Calculated properties

Calculations on C1b AuMnSb with PET-OMat-S (machine-learned potential) (remark: not the ground state; without LO-TO splitting) yield a highest zone-center phonon of 131 cm⁻¹.

Calculations on zinc-blende CdS ((001) in-plane biaxial strain of +2%) with DFT-PBE (remark: without LO-TO splitting) yield a highest zone-center phonon of 214 cm⁻¹. Experiment gives CdS (F-43m) a highest zone-centre phonon of 246 cm⁻¹ (film, 4.1 nm, 100 K, in situ resonant Raman).

Calculations on Si2GeSn (P-4m2) (+2% biaxial strain in the (001) plane) with DFT-PBEsol (remark: without LO-TO splitting) yield a highest zone-center phonon of 360 cm⁻¹.

Calculations on cubic perovskite KNiF3 ((001) in-plane biaxial strain of +1.6%) with DFT-r2SCAN (remark: doubtful; without LO-TO splitting) yield a highest zone-center phonon of 500 cm⁻¹. In experiments on unstrained KNiF3 (Pm-3m), the highest zone-centre phonon is 447.5 cm⁻¹ (infrared reflectivity fit).

Calculations on cubic perovskite GeTiO3 with DFT-PBE (remark: without LO-TO splitting) yield a highest zone-center phonon of 540 cm⁻¹.

Calculations on ordered Mg0.5Zn0.5O (Cmmm) ((001) in-plane biaxial strain of -1.6%) with PBE+D3 (remark: without LO-TO splitting) yield a highest zone-center phonon of 602 cm⁻¹.

Calculations on Pb2HfZrO6 (P4/mmm) with MACE-MPA-0 (machine-learned potential) (remark: without LO-TO splitting) yield a highest zone-center phonon of 768 cm⁻¹.

With PET-OMAD-S (machine-learned potential), we obtain for InGa4Sb3As2 (R3m) (remark: without LO-TO splitting) a highest zone-center phonon of 244 cm⁻¹.